Computed values

Ti2Sn [#194], biaxially strained by -3% in the (0001) plane; HSE12; ΔE vs. the undeformed cell 37.47 meV/atom; average in-plane stress (σxx + σyy)/2 (tensile > 0) -11.92 GPa
Mg6S2Te3Se [#8]; r2SCAN meta-GGA; effective mass of electrons 0.25 m_0
Tl2PdCl3Br [#38], +1.6% uniaxial deformation along [001], cell otherwise fixed; TASK; calculated bandgap 1.52 eV
Na2TaBiO6 [#146], at 8 gigapascals; DFT (PBEsol) (remark: without LO-TO splitting); top zone-centre optical mode 852 1/cm
Zr3NiO [#63], biaxially strained by +2% in the (001) plane; r2SCAN meta-GGA; lowest zone-center optical phonon frequency (negative if imaginary) 84.79 1/cm
SnTiS2Se2 [P3m1]; r2SCAN meta-GGA; calculated minimum direct band gap 0.353 eV
Al3P2As [#8]; DFT (PBEsol); enthalpy of formation -0.53 eV atom⁻¹
cristobalite-type PNO [#24], biaxially strained by -2% in the (010) plane; r2SCAN meta-GGA; volume per atom 11.9 Å3/atom
Nowotny–Juza lithium zinc arsenide, +2% uniaxial deformation along [110], cell otherwise fixed; SevenNet-l3i5 (machine-learned potential); ΔE vs. the undeformed cell 2.099 meV/atom; uniaxial normal stress (compression negative) 1.861 GPa
TaRuNiCu [#47]; LAK; near-Fermi-level density of states (DOS, window half-width ≈ 0.2 eV) 0.234 states/eV per atom; mean carrier speed at the Fermi energy 3.758 10⁵ m/s
Hf2ZrN [#71]; N12; volume per atom 17.1 Å3/atom
Ag3Co4Si4 [#217]; r2SCAN meta-GGA; volume per atom 14.5 Å3/atom
Rb2Li2ThO4 [#12], biaxially strained by +0.75% in the (010) plane; r2SCAN meta-GGA; maximum distance from O to its first-shell neighbors 2.312 Å; ε⊥ (normal to the (010) plane) -0.216 %
ordered BiOCl0.5I0.5 [#99]; r2SCAN meta-GGA; lowest zone-center optical phonon frequency (negative if imaginary) 45.76 1/cm; lattice thermal conductivity at 300 K, averaged over x, y and z 2.034 W m⁻¹ K⁻¹; κL (⊥ c, 300 K) 2.866 W m⁻¹ K⁻¹; lattice thermal conductivity parallel to c (300 K) 0.370 W m⁻¹ K⁻¹; average lattice thermal conductivity of the isotopically pure crystal at 300 K 2.037 W m⁻¹ K⁻¹
LuTaO4 (lutetium orthotantalate) [#13], under uniaxial strain of +1.6% in the [010] direction; HSE06 hybrid DFT; length of lattice vector a 4.992 Å; cell parameter along the b axis 5.768 Å; c-axis lattice parameter 5.218 Å; mass per unit volume 9.298 g/cm^3; mean nearest-neighbour distance 1.968 Å; minimum first-shell coordination distance d_min of Lu 2.197 Å [observed: LuTaO4 (M'-type fergusonite, P2/a, P2/c): a = 5.237, b = 5.424, c = 5.058 Å (ceramic, P2/a setting, powder XRD, on the paper's own axes); unstrained LuTaO4 (phase not stated): density = 9.75 g/cm³]
MnFeSe2 [#115]; N12-SX; largest single-site spin moment (m_max) 3.088 μB
CoPtGeSi [#26]; DFT (PBEsol); lowest zone-center optical phonon frequency (negative if imaginary) 92.57 1/cm; λ 0.262; electronic MFP λe (T = 300 K) 8.394 nm
Ti5Cu [#65]; DFT (PBEsol); elastic Debye temperature θD 328.9 K
Cd5SSeTe3 [R3m], +0.8% uniaxial strain along [0001]; HSE06 hybrid DFT; length of lattice vector a 4.474 Å; c-axis lattice parameter 55.49 Å; mass per unit volume 5.468 g/cm^3; mean nearest-neighbour distance 2.702 Å; minimum first-shell coordination distance d_min of Se 2.662 Å; maximum distance from Se to its first-shell neighbors 2.711 Å
Ca2AuGa3 [#8]; HSE06 hybrid DFT; bulk modulus 59 GPa
GaBr2 (digallium tetrabromide) [#12]; PBEsol+D4 (remark: doubtful: it relaxed to a cell whose proportions differ from the given one's by over 8%; without LO-TO splitting); top zone-centre optical mode 309 1/cm
BaPdHgGa [R3m]; PET-MAD-S 1.6 (machine-learned potential); bulk modulus 51 GPa
Ba4CaTe5 [I4/mmm]; PET-OMat-S+D3(BJ) (machine-learned potential); enthalpy of formation -1.73 eV atom⁻¹
CaWO4 (calcium wolframate) [#88]; r2SCAN+D3(BJ); calculated bandgap 4.60 eV
Cu2MgSiS2Te2 [#42]; HSE12+SOC; volume per atom 23.0 Å3/atom
NaKSe [P4/nmm]; vdW-DF-cx; C44 0.10 GPa
CdIn4P4Se [#160]; r2SCAN meta-GGA; calculated minimum direct band gap 0.865 eV
BC8 elemental silicon, at 3 gigapascals; r2SCAN meta-GGA (remark: doubtful: two programs disagree under PBEsol; metallic, and in good metals electrons carry most of the heat; the lattice part leaves out scattering by electrons, so may be too high); lattice thermal conductivity at 300 K, averaged over x, y and z 32.32 W m⁻¹ K⁻¹; average lattice thermal conductivity of the isotopically pure crystal at 300 K 33.31 W m⁻¹ K⁻¹ [observed: Si (Ia-3) at ambient pressure: thermal conductivity = 20 W/(m K) (polycrystal, 300 K, measured total)]
CsRhSe2 [#164]; HSE06 hybrid DFT; effective mass of electrons 0.38 m_0
LiCuC2 [#123]; DFT (PBEsol); volume per atom 13.5 Å3/atom
AlBP2 [#115], biaxially strained by -0.5% in the (001) plane; r2SCAN meta-GGA (remark: without LO-TO splitting); top zone-centre optical mode 678 1/cm
rocksalt burnt lime, [110]–[001] shear strain: +4.5%; r2SCAN meta-GGA (remark: without LO-TO splitting); top zone-centre optical mode 293 1/cm [observed: unstrained CaO (Fm-3m): highest zone-centre phonon = 311 cm⁻¹]